crystal  symmetry  theory  remark  ΔH_f [eV atom⁻¹]  experimental value
Zr2PdNi3Al2  #156  PBEsol  -  -0.7  -
InAlPSb  #115  PET-MAD-S 1.6 (machine-learned potential)  -  -0.3  -
tetragonal rutile VO2  -  PBEsol  -  -2.4  formation enthalpy -713 kJ/mol, or -2.46 eV/atom (tetragonal)
TaPt7  #12  WC  doubtful: it includes the strain energy of another functional's geometry  -0.4  -
BaHfP2  #129  HSE06  doubtful: it includes the strain energy of another functional's geometry  -1.2  -
Pb2Cd2S3Te  #38  HSE06  -  -0.5  -
Sc3NiZn2  #164  r²SCAN  -  -0.4  -
SnZnS2  #156  rev-vdW-DF2  -  -0.6  -
CsRbLiSb  P21/m  LDA  doubtful: it includes the strain energy of another functional's geometry  -0.5  -
LaFe2BiO6  #148  r²SCAN  not the ground state  -2.0  -
WNb  #65  AM05  doubtful: it includes the strain energy of another functional's geometry  0.0  -
MgLa2Te4  #166  optB88-vdW  -  -1.3  -
Sc5PSe4  #87  SG4  -  -1.7  -
Ga2O3  Pbcn  PBEsol  -  -1.9  Ga2O3 (C2/m): formation enthalpy -1089 kJ/mol, or -2.258 eV/atom (298 K, Kubaschewski thermochemical tables)
ZrCo7  #225  r²SCAN  -  0.0  -
CaHfPb2O6  #216  SevenNet-l3i5 (machine-learned potential)  -  -2.0  -
LuMoN3  #40  LDA  -  -1.2  -
CdBiSeS  #160  r²SCAN  -  -0.3  -
InCo5S8  #12  r²SCAN  doubtful: it includes the strain energy of another functional's geometry  -0.4  -
PdNiInSb  #99  PBEsol  -  -0.2  -
Cr2MoNb2N5  #1  PET-OMat-S (machine-learned potential)  -  -0.6  -
ZnAuAlTe4  #82  LDA  doubtful: it includes the strain energy of another functional's geometry  -0.1  -
ordered Y2S0.5Te2.5  #12  r²SCAN  -  -1.7  -
MgSb4O8  P-1  r2SCAN+D3(BJ)  -  -1.6  -